1. CuSnO2 (space group P4mm), sheet, 4 layers: DFT (PBE) (remark: doubtful) workfunction 4.75 eV
2. Fe1 Ni1, (101) thin film, about 10 Å thick ({111} on the underlying cubic axes): DFT (PBE) workfunction 4.94 eV
3. rhombohedral C2 Nb1 Si1 (space group R3m), (11-20) surface plane, 9.6 Å film: DFT (PBE) workfunction 3.93 eV
4. 4Hc-TaSe2, freestanding sheet, 4 layers: PBE+D3(BJ) workfunction 5.42 eV [lab value: TaSe2 (P63/mmc): work function 5.5 eV (film, 4 layers, in-situ ultraviolet photoemission)]
5. Co, (0001) thin film, about 14 Å thick: DFT (PBE) workfunction 4.94 eV
6. Tc, (0001) thin film, about 9 Å thick: DFT-LDA workfunction 4.99 eV
7. Mg3Bi (space group Pm-3m), (111) surface, 7.9 Å film: DFT (PBEsol) workfunction 3.69 eV
8. tetragonal Ca2 Cl2 Cu1 O2 (space group I4/mmm), (100) surface plane, 3.8 Å film: DFT (PBEsol) workfunction 5.35 eV
9. Hf1 O4 W1, (010) thin film, about 10 Å thick ({110} on the underlying tetragonal axes), with Se for the outermost O: DFT (PBE) workfunction 4.06 eV
10. tetragonal Cu1 O1 (space group P4_2/mmc), (101) surface plane, 7.7 Å film: r2SCAN meta-GGA workfunction 5.53 eV [lab value: Cu1 O1 (C2/c): work function 5.34 eV (photoemission)]
11. orthorhombic Ge1 Rh1 (space group Pnma), (001) surface plane, 6.5 Å film: rev-vdW-DF2 workfunction 4.79 eV
12. D022 TaPd3 (space group I4/mmm), (100) surface plane, 3.9 Å film: DFT (PBE) workfunction 4.89 eV
13. orthorhombic B1 Fe1 (space group Cmcm), (001) surface plane, 5.9 Å film: DFT (PBEsol) workfunction 5.11 eV [lab value: B1 Fe1 (Pnma): work function 3.6 eV]
14. LuNi2B2C (space group I4/mmm), (100) surface, 6.9 Å film: AM05 workfunction 3.98 eV
15. monoclinic As4 Na4 Pd1 Pt1 (space group C2/m), (100) surface plane, 13.6 Å film: DFT (PBE) workfunction 2.35 eV
16. CuAl2-type FeGe2, (101) surface plane, 5.6 Å film: DFT (PBEsol) (remark: not the ground state) workfunction 4.49 eV